{"formula": "(001) B1 indium(III) nitride surface", "case": "13.9 Å film", "xc": "rev-vdW-DF2", "remark": "doubtful", "work function [eV]": 4.5}
{"formula": "Pd6GeSi2", "sg": "P31m", "case": "As substituting for Si, 1 in 6", "xc": "MACE-MPA-0 (machine-learned potential)", "substitutional energy [eV]": 0.6}
{"formula": "Li7Mg", "sg": "No. 229", "xc": "DFT (PBE)", "cell volume per atom [Å³ per atom]": 20}
{"formula": "Ti3VO8", "sg": "No. 12", "xc": "PW91", "maximum spin magnetic moment on a single atom [Bohr magnetons]": 0.814}
{"formula": "(001) Ni2AuSn surface", "sg": "No. 63", "case": "8.6 Å film", "xc": "DFT (PBEsol)", "surface formation energy [J/m2]": 1.3}
{"formula": "Hf4ZrN5", "sg": "Cm", "case": "neutral Hf vacancy (site 2 of 4), 30-atom cell", "xc": "DFT (PBEsol)", "average outward breathing displacement of the defect's nearest neighbours [Å]": 0.248, "maximum host-atom displacement Δr_max [Å]": 0.269}
{"formula": "chromium(III) iodide", "case": "atomically thin sheet", "xc": "DFT (PBE)", "mean nearest-neighbor separation [Å]": 2.737, "thickness d from the bottommost to the topmost atom [Å]": 3.126, "cell length a [Å]": 7.000, "average distance from I to its 2 nearest neighbors [Å]": 2.737}
{"formula": "rock-salt tin monotelluride", "xc": "DFT (PBE)", "cell volume per atom [Å³ per atom]": 33, "lab value": "volume 31.45 Å³/atom (diffraction)"}
{"formula": "hexagonal nickel monosulfide", "xc": "DFT (r2SCAN)", "cell volume per atom [Å³ per atom]": 13, "lab value": "volume 13.71 Å³/atom (300 K, diffraction)"}
{"formula": "In2GaSc3N6", "sg": "No. 157", "xc": "PET-OMAD-S (machine-learned potential)", "formation energy [eV atom⁻¹]": -1.0}
{"formula": "nickel", "case": "slab model of the (110) surface, about 9 Å thick, with Co for the outermost Ni", "xc": "DFT (PBEsol)", "net spin moment [Bohr magnetons per atom]": 1.0}
{"formula": "NbSTe", "sg": "No. 160", "case": "atomically thin sheet, 1 layer", "xc": "vdW-DF-C09", "remark": "doubtful", "work function [eV]": 5.1}